DFT results

Calculations on Ba8Ca7HgMo8F56 in P1 with r2SCAN+U yield a calculated band gap with spin-orbit coupling of 2.49 eV. With GGA-PBEsol, we obtain for perovskite-type LuRh3B a volume of 14 Å³/atom. Experimentally, it has a volume of 14.16 Å³/atom (diffraction). Calculations on GaAlO3 in R32 with r²SCAN yield a shear modulus of 129 GPa and a Young's modulus of 330 GPa. Calculations on a silver-on-gallium antisite defect in monoclinic ordered AgGaSe0.5S1.5 in C2, #5 with the study of a defect (r2SCAN, against HSE06's band edges) yield a defect's formation energy in mid-gap, under the growth that favours it of 1.22 eV and a defect's formation energy in mid-gap on its cheapest site, under the growth that favours it of 1.22 eV. Calculations on orthorhombic Ti3Mn in Immm, #71 with r²SCAN yield a formation energy of -0.1 eV/atom. Calculations on triclinic Ba7BiW8O32 in P1, #1 with B3LYP yield a density of 6.23 g/cm³ and an energy above competing phases of 30 meV/atom. With r2SCAN+rVV10, we obtain for hexagonal K6CdTe4 in P63mc, #186 a calculated band gap of 1.9 eV. Measurements on it find a band gap of 2.51 eV (powder, optical). With r2SCAN+rVV10, we obtain for orthorhombic Cd2ZnSe3 in Imm2, #44 a volume of 26 Å³/atom. Calculations on double perovskite Sr2CuTeO6 with HSE yield a calculated band gap of 3.5 eV. With r2SCAN+U, with Nd³⁺ and U = 5 eV, we obtain for SrNd2Se4 in I-42d (U: 5, valence: 3) a position of the highest filled 4f level by r2SCAN+U of -5.1 eV and a position of the lowest empty 4f level by r2SCAN+U of 2.2 eV. With r²SCAN, we obtain for a (11-22)-oriented hexagonal Nb5N6 surface in P63/mcm, #193 a work function of 4.0 eV. With r²SCAN, we obtain for orthorhombic Na7Sr8Mn8CuH48 in Imm2, #44 a formation energy of -0.3 eV/atom. With r²SCAN, we obtain for orthorhombic Mn3FeGe2 in Ibam, #72 a volume of 15 Å³/atom. Calculations on a neutral O vacancy in Ni2FeO2(BO3) in Pbam (O-rich) with r2SCAN+U yield a formation energy of 4.5 eV. With GW (G0W0@r2SCAN), we obtain for rhombohedral MgTiN2 in R-3m, #166 a calculated band gap of 1.3 eV. Calculations on orthorhombic ordered Mg0.5Cd0.25Zn0.25S in Pmn21, #31 with r2SCAN+rVV10 yield a net magnetic moment of 0.0 μB/atom. Calculations on AuCu3-type NpGa3 with r²SCAN yield a volume of 19 Å³/atom. With DD-r2SCANH with spin-orbit coupling, we obtain for tetragonal Ba2CuScO4 in P4/mmm, #123 an excess of the least direct gap over the band gap by DD-r2SCANH of 0.13 eV. Calculations on HfFe4P2 in P42/mnm with r²SCAN yield an elongation of the equilibrium shape of 1, a flatness of the equilibrium shape of 1.04, a mean surface energy of the equilibrium shape of 1.78 J/m², a formation energy of a 5 nm particle of -0.390 eV per atom, a sphericity of the equilibrium shape of 0.94 and a share of the equilibrium shape on {001} of 2.7 %. With r²SCAN, we obtain for monoclinic Mn2Zn5 in C2/c, #15 a formation energy of -0.1 eV/atom. Calculations on Heusler LaCu2In (compare: mixture) with GGA-PBEsol yield a volume in PBEsol of 19.42 Å³ per atom and a formation energy in PBEsol of -0.263 eV per atom. Measurements on it find a volume of 20.04 Å³/atom (diffraction). Calculations on a (001)-oriented tetragonal ordered Hf0.8Zr0.2N surface in I4/m, #87 with GGA-PBEsol yield a surface energy of 1.7 J/m2. Calculations on tetragonal Hf5Zn3 in P4/mmm, #123 with r2SCAN+rVV10 yield an elongation of the equilibrium shape of 1, a flatness of the equilibrium shape of 1.11, a share of the equilibrium shape on its main form of face of 31 %, a mean surface energy of the equilibrium shape of 2.20 J/m², a formation energy of a 5 nm particle of 0.106 eV per atom and a sphericity of the equilibrium shape of 0.97. With r²SCAN, we obtain for triclinic OsZn15Sn16As24N8 in P1, #1 a net magnetic moment of 0.0 μB/atom. With r²SCAN, we obtain for orthorhombic Hf3CuGa3 in Cmcm, #63 a volume of 17 Å³/atom. With r2SCAN+rVV10, we obtain for monoclinic YSiSe3 in P21/c, #14 a net magnetic moment of 0.0 μB/atom. With r2SCAN+rVV10, we obtain for the (001) surface of K2Ti2O5 in C2/m an ionization energy of 5.4 eV. With HSE, we obtain for Cu8NiGa7O16 in P1 a calculated band gap of 0.3 eV. Calculations on trigonal AlGeO3 in P-31m, #162 with HSE yield a least vertical distance from the electrons' band to the next, near its edge, in HSE06, up to 5 eV of 2.15 eV. With r2SCAN+rVV10, we obtain for a neutral tellurium vacancy defect in tetragonal ordered Hg0.8Cd0.2Te0.2Se0.8 in I-4m2, #119 a change of the net moment by a vacancy of 0.00 μB. With r²SCAN, we obtain for a (301)-oriented orthorhombic AgZnGaTe3 surface in C2221, #20 a surface energy of 0.3 J/m2. With HSE, we obtain for monoclinic Ag2CdSnS4 in Pm, #6 a calculated band gap of 0.4 eV.